WNbCSi [R3m], +3.6% biaxial strain in the (0001) plane
functional: r2SCAN meta-GGA
atomic volume: 14 Å³/atom

PbSiCSn [P3m1, trigonal]
functional: DFT-LDA
atomic volume: 20 Å³/atom

olivine-type FeCaSiO4
functional: PBE+U
atomic volume: 13 Å³/atom

ordered AlTe0.25Se0.625S0.125 [Pm, monoclinic]
functional: PBE+D3(BJ)
atomic volume: 26 Å³/atom

IrNi2Cu [I4/mmm]
functional: DFT (PBE)
atomic volume: 12 Å³/atom

ScBe5 [P6/mmm, hexagonal]
functional: PET-OMAD-S (machine-learned potential)
atomic volume: 10 Å³/atom

GaPb2SbO6 [P4/mmm, tetragonal]
functional: PET-OMAD-S (machine-learned potential)
atomic volume: 13 Å³/atom

cubic perovskite rubidium manganese fluoride
functional: DFT (PBEsol)
atomic volume: 15 Å³/atom

Ga3NPAs [Cm, monoclinic], (001) plane strained biaxially by +0.5%
functional: PET-MAD-S 1.6 (machine-learned potential)
atomic volume: 18 Å³/atom

Ta3HfSi4 [Pmm2, orthorhombic]
functional: DFT (PBE)
atomic volume: 17 Å³/atom

cubic BaZrO3 [Pm-3m]
functional: LAK
atomic volume: 15 Å³/atom
experiment: volume 14.73 Å³/atom (diffraction)

Ta2ScLuSe8 [Cm, monoclinic], (010) plane strained biaxially by -1.5%
functional: DFT (PBE)
atomic volume: 27 Å³/atom

YbC6 [P63/mmc, hexagonal], (0001) plane strained biaxially by -2.25%
functional: PBE+D4
atomic volume: 10 Å³/atom

Mn2ScNaO6 [I-42m, tetragonal]
functional: DFT (PBE)
remark: not the ground state
atomic volume: 10 Å³/atom

ordered InP0.5Sb0.5 [P3m1, trigonal], 3 GPa
functional: DFT (PBE)
atomic volume: 30 Å³/atom

Al2InSb3 [I-4m2, tetragonal]
functional: DFT (PBEsol)
atomic volume: 31 Å³/atom

Al2Mo [I41/amd, tetragonal]
functional: SevenNet-l3i5 (machine-learned potential)
atomic volume: 15 Å³/atom

TaRe2Mo2P5 [Amm2]
functional: DFT-LDA
atomic volume: 14 Å³/atom

C15 YIr2 [Fd-3m], -1.5% biaxial strain in the (001) plane
functional: r2SCAN meta-GGA
atomic volume: 18 Å³/atom
experiment: unstrained YIr2 (Fd-3m): volume 17.75 Å³/atom (diffraction)

ordered W0.8Mo0.2N [P-6m2, hexagonal], (0001) plane strained biaxially by -2%
functional: DFT (PBE)
atomic volume: 10 Å³/atom

copper(II) selenide [P4/nmm, tetragonal], (001) plane strained biaxially by +2.4%
functional: r2SCAN+D3(BJ)
atomic volume: 19 Å³/atom
experiment: unstrained CuSe (P63/mmc): volume 19.31 Å³/atom (diffraction)

CsLaIrO4 [I4mm]
functional: DFT (PBE)
atomic volume: 15 Å³/atom

copper gallium oxide [P4mm, tetragonal]
functional: PBE+D3(BJ)
atomic volume: 12 Å³/atom
experiment: CuGaO2 (R-3m): volume 11.32 Å³/atom (diffraction)

Ti2SiGe [Pmmm]
functional: DFT (PBEsol)
atomic volume: 15 Å³/atom